r²SCAN+rVV10 gives tetragonal Y2PbTe (I41/amd) a theoretical band gap of 0.00 eV. r2SCAN predicts that monoclinic AgP2 (P21/c) has a volume of 18.9 Å³/atom. Experiment gives it a volume of 18.76 Å³/atom (diffraction). r2SCAN gives Ag3Sb (Pmmn) a formation energy of 0.04 eV/atom. Experiment gives it a formation enthalpy of 0.841 kJ/mol (extrapolated from 350–500 K, at 298 K, by a solid-state galvanic cell). r²SCAN+rVV10 predicts that monoclinic Sc2(SeO3)2(SeO4) (P21/c) has a magnetic moment of 0.00 μB/atom.